Calculated properties

1. monoclinic Ti₃Sr₃O₈ (C2/m): r2SCAN volume 12.9 Å³/atom
2. Heusler Fe2MnAl (Fm-3m), no spin: r2SCAN volume 10.8 Å³/atom
3. tetragonal Ga₂GeSe (I-42d): r2SCAN volume 23.8 Å³/atom
4. tetragonal TiGeO₄ (I4₁md): r2SCAN volume 9.9 Å³/atom
5. orthorhombic InAuCa (Pnma): r2SCAN volume 23.9 Å³/atom; vs experiment: volume = 23.72 Å³/atom (diffraction)
6. VCrO₄-III: r2SCAN+U+rVV10 volume 11.3 Å³/atom; vs experiment: volume = 11.38 Å³/atom (diffraction)
7. Lu3Cu3Ga8 (Immm): r2SCAN volume 16.7 Å³/atom
8. orthorhombic AgHf₂N (Cmcm): HSE06 volume 15.8 Å³/atom
9. rhombohedral ScBiTe₃ (R3m): r2SCANh volume 33.1 Å³/atom
10. ScHf3N2 (P-3m1): r2SCAN volume 15.6 Å³/atom
11. tetragonal Pd₅CrAs (P4/mmm): r2SCAN volume 15.6 Å³/atom
12. trigonal Cd₅TeS₄ (P3m1): r2SCAN+rVV10 volume 26.8 Å³/atom
13. YSbSe3 (Pnma): r2SCAN volume 26.8 Å³/atom
14. tetragonal Zn₂OSe (I-42d): r2SCANh volume 16.3 Å³/atom
15. rhombohedral Cu₄KSe₂ (R-3m): r2SCAN volume 18.4 Å³/atom
16. orthorhombic AgSbTe (Pnma): r2SCAN volume 33.3 Å³/atom
17. hexagonal InSc₂N (P6₃/mmc): r2SCAN volume 17.1 Å³/atom
18. orthorhombic FeCu₈Sr₇O₁₆ (Fmm2): r2SCAN+U volume 13.0 Å³/atom
19. monoclinic In₂Au₂TeS₃ (C2): r2SCAN volume 26.9 Å³/atom
20. Pd3Se (Cmcm): r2SCAN+rVV10 volume 16.3 Å³/atom
21. orthorhombic BaNa₂Si₄ (Ima2): r2SCAN+rVV10 volume 25.9 Å³/atom; vs experiment: volume = 26.21 Å³/atom (296 K, diffraction)
22. NaSrBr3 (R-3): r2SCAN volume 34.1 Å³/atom
23. orthorhombic Mg₂AsN₃ (Cmc2₁): r2SCAN+rVV10 volume 11.9 Å³/atom
24. SnHf₂N MAX phase (P6₃/mmc): r2SCAN volume 16.6 Å³/atom